{"compound": "Sc₆FeSb₂ (scandium iron antimonide)", "space_group": "P6̄2m", "method": "SCAN", "ΔEf [eV atom⁻¹]": -0.59}
{"compound": "MgP₂SnS₆", "space_group": "C2", "system": "free-standing 2D crystal, 1 layer", "method": "rev-vdW-DF2", "energy of cleavage [J m-2]": 0.25}
{"compound": "copper indium sulfide", "space_group": "P6₃/mmc", "system": "(112̄0)-oriented surface, 3.9 Å film", "method": "PBE", "E_vac − E_VBM [eV]": 5.79, "lab value": "CuInS2 (I-42d): ionisation energy 5.05 eV"}
{"compound": "MoSSe", "space_group": "P6̄m2", "system": "neutral S monovacancy, 24-atom cell, from the pure elements", "method": "LDA", "remark": "doubtful: it includes the strain energy of another functional's geometry", "E_form [eV]": 3.73}
{"compound": "chromium disulfide", "space_group": "I4̄2d", "system": "(110)-oriented surface, 5.4 Å film", "method": "LDA", "remark": "doubtful: the cells may differ in a second way, such as a distortion that only some of them made, so their differences needn't come from the stated change", "surface energy per unit area [J m-2]": -0.01}
{"compound": "cesium triiodide", "space_group": "Pnma", "system": "substitutional S impurity at the I site (4-fold site), 1 in 24", "method": "PBE", "total spin magnetic moment of the cell [μ_B]": 1, "largest atomic spin magnetic moment [μ_B]": 0.332}
{"compound": "Si3Ge3N8", "space_group": "C2", "method": "PBEsol", "calculated Eg [eV]": 2.94}
{"compound": "RuSe2", "space_group": "Pa-3", "method": "PBEsol", "ρ [g/cm3]": 8.303, "average nearest-neighbour interatomic distance [Å]": 2.460, "length of lattice vector a [Å]": 5.917, "mean interatomic distance between selenium and its 4 nearest neighbouring atoms [Å]": 2.466, "lab value": "density 8.25 g/cm³ (pyrite), a = 5.93 Å (C2 (pyrite type), diffraction)"}
{"compound": "HgCdSeTe", "space_group": "R3m", "system": "(112̄0)-oriented surface, 4.5 Å film", "method": "r2SCAN", "E_vac − E_VBM [eV]": 5.54}
{"compound": "IrCo₆ intermetallic", "space_group": "C2/m", "system": "(100)-oriented surface, 8.2 Å film", "method": "PBEsol", "magnetization M [Bohr magnetons per atom]": 1.50}
{"compound": "manganese(II) oxide", "space_group": "R3̄m", "system": "neutral O monovacancy, 28-atom cell", "method": "PBE", "total spin magnetic moment of the cell [μ_B]": 0.000, "largest atomic spin magnetic moment [μ_B]": 4.038}
{"compound": "sodium carbonate", "space_group": "P1̄", "method": "r2SCAN+D3(BJ)", "calculated width of the largest electronic gap close to EF [eV]": 4.535, "calculated electronic gap between occupied and empty levels [eV]": 4.535}
{"compound": "AgLa₃GeS₇", "space_group": "P6₃", "method": "PET-MAD-S 1.6+D3(BJ) (machine-learned potential)", "ΔEf [eV atom⁻¹]": -1.86}
{"compound": "sodium thioarsenate", "space_group": "P4̄2₁c", "system": "(001)-oriented surface, 14.4 Å film", "method": "PBEsol", "E_vac − E_VBM [eV]": 5.93}
{"compound": "lithium gallate", "space_group": "P4/mmm", "system": "(110)-oriented surface, 8.5 Å film", "method": "PBE", "surface energy per unit area [J m-2]": 0.18}
{"compound": "α-tin", "method": "GFN1-xTB (tight binding)", "B0 [GPa]": 59, "lab value": "bulk modulus 43 GPa (diamond cubic (alpha))"}
{"compound": "wurtzite MgO", "space_group": "P63mc", "system": "(10-10) surface, 5.7 Å film", "method": "PBEsol", "calculated smallest direct gap [eV]": 3.096, "lab value": "bulk MgO (rock-salt, Fm-3m): band gap 7.8 eV (approximate)"}
{"compound": "V₃RuCo₂Si₃ (vanadium ruthenium cobalt silicide)", "space_group": "Imm2", "system": "(100)-oriented surface, 3.9 Å film", "method": "MACE-MPA-0 (machine-learned potential)", "surface energy per unit area [J m-2]": 1.54}
{"compound": "BiSbTe₃", "space_group": "P2/m", "system": "free-standing 2D crystal, 1 layer", "method": "SevenNet-0+D3(BJ) (machine-learned potential)", "energy of cleavage [J m-2]": 0.43}
{"compound": "rhombohedral bismuth selenide", "space_group": "R3̄m", "system": "free-standing 2D crystal, 3 layers", "method": "r2SCAN+D3(BJ)", "average nearest-neighbour interatomic distance [Å]": 2.896, "vertical height h between the lowest and highest atoms [Å]": 26.58, "average interlayer distance d [Å]": 9.795}
{"compound": "Sn3CGe2", "space_group": "P3m1", "method": "r2SCAN", "remark": "doubtful", "electronic DOS in a window of about ±0.2 eV centered on the Fermi energy [states/eV per atom]": 0.097}
{"compound": "ε-Cu3Sn", "space_group": "Pmmn", "system": "(100) surface, 6.4 Å film", "method": "PBEsol", "average nearest-neighbour interatomic distance [Å]": 2.603, "geometric slab thickness excluding atomic radii [Å]": 4.739, "shortest interatomic contact [Å]": 2.523}
{"compound": "Cd3In", "space_group": "Pm-3m", "method": "r2SCAN+D3(BJ)-ATM", "electronic DOS in a window of about ±0.4 eV centered on the Fermi energy [states/eV per atom]": 0.316}
{"compound": "rock-salt lead selenide", "space_group": "Fm3̄m", "method": "PET-OMat-S (machine-learned potential)", "volume [Å^3/atom]": 30.0, "lab value": "volume 28.67 Å³/atom (298 K, diffraction)"}